Calculated properties

SrCa5(100) surface [C2/m], film 13.0 angstroms in thickness
functional: DFT (PBE)
mean distance to the nearest neighbour: 3.865 Å
distance between the film's outermost nuclei: 10.04 Å
shortest distance between two atoms: 3.828 Å

ordered Cd0.5Zn0.5Te [R3m], neutral Te vacancy (V_Te) (next to 1 Cd and 3 Zn), supercell size: 28 atoms, reference: pure elements
functional: MACE-MPA-0+D3(BJ) (machine-learned potential)
formation energy: 2.75 eV

MnZnO2 [P1]
functional: DFT (r2SCAN)
calculated widest gap near the Fermi level: 0.506 eV
calculated gap between filled and empty levels: 0.506 eV

ZrTiNbN3(010) surface [Imm2], film 8.9 angstroms in thickness
functional: DFT (PBE)
surface energy: 1.29 J/m²

ThCr2Si2-type BaPd2As2
functional: DFT (r2SCAN)
density of states within about 0.2 eV of the Fermi level: 0.447 states/eV per atom

SnBiSbTe4 [R3m]
functional: hybrid DFT (HSE06)
calculated band gap: 0.48 eV

Ti4CN3 [R-3m], O-on-N substitution (O_N) (site 2 of 2), 16.7% O doping
functional: DFT (PBE)
density of states within about 0.4 eV of the Fermi level: 0.437 states/eV per atom

Nb3Ir [Pm-3n], Zr-on-Nb substitution (Zr_Nb), 1 in every 24 substituted
functional: DFT (PBEsol)
lattice constant a: 5.119 Å
mean distance from the doped site to its 14 nearest neighbours: 2.995 Å
change in volume per atom: 0.555 %

PbFCl-type BaFI
functional: RPBE
remark: doubtful: it includes the strain energy of another functional's geometry
formation energy: -2.76 eV per atom

TiVSi4 [Amm2]
functional: revPBE
calculated band gap: 0.00 eV

orthorhombic LaScO3(100) surface [Pnma], film 8.6 angstroms in thickness
functional: DFT (PBE)
calculated smallest direct gap: 3.793 eV
experiment: bulk LaScO3 (Pnma): band gap = 6.0 eV (onset of optical conductivity)

InN(10-10) surface, film 12.3 angstroms in thickness
functional: DFT (r2SCAN)
ionization potential: 5.22 eV

TiNbO4 [I-4m2]
functional: DFT (LDA)
net magnetic moment: 0.07 μB per atom

La2Co2O3Se2 [I4/mmm], (100) surface, 4.0 Å film
functional: DFT (r2SCAN)
remark: not the ground state
work function: 4.58 eV

NbWHf2O8 [Pm]
functional: DFT (r2SCAN)
remark: doubtful
formation energy: -2.97 eV per atom

W2Mo2Se6TeS, 2D sheet
functional: optB86b-vdW
remark: doubtful: it includes the strain energy of another functional's geometry
energy of mixing from WMoSe3Te and WMoSe3S as such sheets: -2.982 meV/atom

monoclinic CrCl3, 2D sheet, layer number N = 1
functional: vdW-DF
cleavage energy: 0.30 J/m²

marcasite FeTe2 [Pnnm], (010) surface, 12.3 Å film
functional: DFT (PBEsol)
remark: doubtful
surface energy: 1.09 J/m²

In5PAs4 [R3m]
functional: DFT (PBEsol)
formation energy: -0.19 eV per atom

KLaTi2O6(100) surface [I-42m], film 8.3 angstroms in thickness
functional: DFT (PBE)
electron affinity: 3.69 eV

CuSe [P4/nmm], 2D sheet, layer count 2
functional: DFT (LDA)
work function: 5.75 eV

TiNbCo4 [F-43m], Hf substituting for Nb, 1 in 4
functional: DFT (PBEsol)
remark: doubtful
net spin moment of the cell: 2.918 μB
largest spin moment on one atom: 0.198 μB

orthorhombic GeSe, 2D sheet, layer count 4
functional: HSE06@PBE
calculated smallest direct gap: 1.335 eV
experiment: GeSe (Pnma): smallest direct gap = 1.52 eV (nanostructure, 4 layers, diffuse reflectance)

TaSiC2 [P3m1], As-on-C substitution (As_C) (next to 4 Ta), 1 in every 16 substituted
functional: DFT (PBEsol)
density of states within about 0.4 eV of the Fermi level: 0.277 states/eV per atom